Simulation summary

compound  space group  system  method  remark  net magnetization [μ_B/atom]  measured
Sc5Co4Ni  P4/mmm, No. 123  +1.6% axial strain in the [100] direction  r²SCAN  -  0.12  -
Fr2RhF5  P4/mmm  -2% biaxial strain in the (001) plane  HSE06  -  0.00  -
V2SSeTe2  P3m1, No. 156  -  BEEF-vdW  -  0.38  -
FeCo4Ga3  P4/mmm, No. 123  -  HSE06  -  0.98  -
iron palladium  I41/amd, No. 141  (001) plane strained biaxially by -0.5%  PBEsol  -  1.63  unstrained Fe0.5Pd0.5 (alloy, Fm-3m): saturation moment per atom 1.604 μB
monoclinic wolframite-type CuWO4  P2/c  +3% biaxial strain in the (010) plane, other dimensions held  r²SCAN  not the ground state  0.17  -
NbCoNiAl  F-43m, No. 216  at 6 GPa  HSE06  -  0.62  -
Fe2RhAu  C2/m, No. 12  -  vdW-DF-cx  -  1.69  -
NbMn4Pb  F-43m  -  MS-B86bl  -  0.95  -
MnNi3Ga2  P-3m1, No. 164  ε_biax = +1.5% in the (0001) plane, all other strains zero  MS-PBEl  -  0.76  -
CrRh2  Immm  on the lattice of MoRh2  PBEsol  -  0.07  -
FeRhNi4  Amm2, No. 38  -  vdW-DF-C09  -  1.02  -
BaIrAsO6  P312, No. 149  -  HISS  -  0.22  -
MnBiSbO6  P312, No. 149  -  PBEsol  -  0.34  -
Mn3PtN  P-4m2, No. 115  -  r²SCAN  -  0.00  -
BaMnGe  P4/nmm  -2% biaxial strain in the (100) plane  TM  -  1.22  -
VInSbF6  P3, No. 143  ε_biax = +2% in the (0001) plane, all other strains zero  r²SCAN  -  0.33  -
Ti3Zn2Cd  Cmmm  -  HSE06  -  0.53  -
Nd2PtCu  Amm2, No. 38  -  r²SCAN  -  1.85  -
WCo2  Immm, No. 71  -  PBEsol  -  0.27  -
Ba2MnO2Cl2  I4/mmm, No. 139  -  LDA  not the ground state  0.66  -
TiFeO3  R3c, No. 161  -  PBEsol  -  0.00  -
Mg3MnFe2Pt6  Cmmm  -  PBEsol+SOC  not the ground state  0.94  -
La2Mn2O3S2  I4/mmm, No. 139  -  optB86b-vdW  -  0.00  -